Computed values

At the DFT-PBEsol level, a neutral Se vacancy in CdZn2S2Se [P3m1] (24-atom cell) shows an average outward movement of the atoms coordinating the defect site of -0.141 Å and a maximum host-atom displacement of 0.781 Å.

At the r2SCAN+D3(BJ)-ATM level, ordered In0.5Sc0.5N(010) surface [Cm] (8.9 Å film) shows an electron affinity χ of 3.03 eV.

According to DFT-r2SCAN, a neutral N vacancy defect (next to 6 Ti) in Ti2Zr2CN3 [R3m] (32-atom cell) has an average outward movement of the atoms coordinating the defect site of 0.088 Å and a maximum host-atom displacement of 0.098 Å.

At the AM05 level, AlPdHf(110) surface [F-43m] (10.9 Å film) shows a WF of 3.58 eV.

According to SevenNet-l3i5 (machine-learned potential), ordered Hf0.5Zr0.5C [P4/mmm] has a G_VRH of 161.0 GPa, a Hill Young's modulus EH of 392.5 GPa and a mixing energy relative to HfC and ZrC in the Fm-3m structure of 7.039 meV atom⁻¹.

According to DFT-HSE06, wolframite indium tantalate(010) surface [P2/c] (11.6 Å film) has an ionisation energy of 8.09 eV.

According to PET-OMat-S (machine-learned potential), a neutral In vacancy defect (site 4 of 4) in ordered InP0.25As0.75 [R3m] (32-atom cell, from the pure elements) has an E_f of 3.24 eV.

According to PET-OMat-S (machine-learned potential), a Sb dopant on a Pb site (site 2 of 2) in SnPb3Te4 [P4/mmm] (1 in 12) has an energy of substitution of 1.01 eV.

At the RPBE level, a vanadium dopant on a Ta site in MoCrTaC3 [P3m1] (under +1% of biaxial strain in the (0001) plane, 25% V) shows a near-Fermi-level density of states (DOS, window half-width ≈ 0.4 eV) of 0.487 states/eV per atom, a spin polarization around the Fermi energy of 10.11 %, a M_tot per cell of 6.441 μB and a largest local spin magnetic moment μ_spin of 1.859 μB.

At the PBEsol0 level, GeCu2O4 [Fddd] (remark: doubtful) shows a theoretical widest band gap in the vicinity of the Fermi level of 3.768 eV.

According to DFT-PBEsol, Si substituting for C in C [Fd-3m] (1 in 32) has an energy of substitution of 3.79 eV.

In experiments on bulk SiO2 (P42/mnm), the optical gap is 8.75 eV (single crystal, 290 K, optical absorption threshold). According to DFT (LDA), alpha-quartz silica(0001) surface [P3121] (7.3 Å film) has a theoretical smallest valence-to-conduction band gap at the same k-point of 3.603 eV.

Experimentally, BP (F-43m) has a volume of 11.68 Å³/atom (diffraction). At the SevenNet-l3i5+D3(BJ) (machine-learned potential) level, zinc-blende BP [F-43m] shows a volume of 11.4 A^3/atom.

At the PBEsol+D3 level, half-Heusler LiZnAs [F-43m] shows a volume of 16.6 A^3/atom.

According to DFT-PBEsol, FeScCl6 [R3] has a net magnetization of 0.62 μ_B/atom.

At the DFT-r2SCAN level, a Zr dopant on a Ti site (3-fold site) in α-titanium aluminum carbide 312 (1 in 24) shows an energy of substitution of 0.45 eV.